First-principles data

## WRh (space group P4/mmm, no. 123)
vdW-DF2 results
electronic density of states near the Fermi level (within about 0.2 eV): 0.514 states/eV per atom
⟨v_F⟩: 7.131 10⁵ m/s

## TaNbC (space group Cm, no. 8)
AM05 results
remark: doubtful: it includes the strain energy of another functional's geometry
ΔH_f: -0.61 eV atom⁻¹

## LaSeF (space group R-3m, no. 166)
DFT (r2SCAN) results
calculated E_g (direct): 2.954 eV
measured: LaSeF (P4/nmm): band gap = 2.2 eV

## Ti5Pd (space group Cmmm), +2% uniaxial strain along [100]
MEAM (force field) results
lowest zone-center optical phonon frequency (negative if imaginary): 70.30 cm⁻¹

## CsLi2Cl3 (space group Immm, no. 71)
hybrid DFT (HSE06) results
highest Γ-point phonon frequency of the simulation cell: 346.2 cm⁻¹

## Cd5ZnTe3SSe2 (space group Cm, no. 8)
DFT-PBEsol results
B_0: 48 GPa

## Cu2HgGeTe2SSe (space group Cm), +1.2% uniaxial strain along [001]
DFT (r2SCAN) results
volume per atom: 25.1 A^3/atom

## bcc Mo, (110) in-plane biaxial strain of -0.8%
DFT (r2SCAN) results
electronic density of states near the Fermi level (within about 0.2 eV): 0.570 states/eV per atom
⟨v_F⟩: 8.346 10⁵ m/s
intraband plasma frequency ω_p (isotropic average): 8.758 eV
direction-averaged ρλ: 6.162 10⁻¹⁶ Ω m²
strain energy: 2.857 meV/atom
avg. in-plane stress (+ = tension): -3.887 GPa
measured: Mo (Im-3m): product of resistivity and mean free path = 7.7 10⁻¹⁶ Ω m² (film, 295 K, by Fuchs' model, Fuchs-Sondheimer fit of resistivity against thickness); unstrained Mo (Im-3m): plasma energy = 7.5 eV

## Ga5Al2P3Sb4 (space group R3m), +1.5% biaxial strain in the (0001) plane
HSE12s+SOC results
volume per atom: 25.7 A^3/atom

## TiAg3 (space group P63/mmc, no. 194)
DFT-PBEsol results
volume per atom: 16.7 A^3/atom

## Cd2HgZnSe4 (space group Cm, no. 8), (001) in-plane biaxial strain of +0.8%
PET-OMat-S (machine-learned potential) results
lowest zone-center optical phonon frequency (negative if imaginary): 27.20 cm⁻¹

## BaPdP (space group P63/mmc, no. 194)
WC results
C33: 111.6 GPa
C44: 31.13 GPa
polycrystalline Poisson's ratio ν (Hill average): 0.324
longitudinal sound speed in the polycrystalline material: 4.335 km/s
transverse elastic wave velocity in the polycrystal: 2.212 km/s
Debye temperature (elastic): 256.7 K

## MgZrN2 (space group R-3m, no. 166)
SCAN results
volume per atom: 11.4 A^3/atom

## SrLa2CSn (space group P4/mmm, no. 123)
hybrid DFT (HSE06) results
volume per atom: 29.0 A^3/atom

## TaNbWMo (space group I4/mmm)
DFT (r2SCAN) results
remark: without LO-TO splitting
ω_max(Γ): 248 cm⁻¹

## Co2HfSi2 (space group I4/mmm, no. 139), (100) in-plane biaxial strain of +1.5%
BLYP results
electronic density of states near the Fermi level (within about 0.2 eV): 0.571 states/eV per atom
strain energy: 5.569 meV/atom
avg. in-plane stress (+ = tension): 4.266 GPa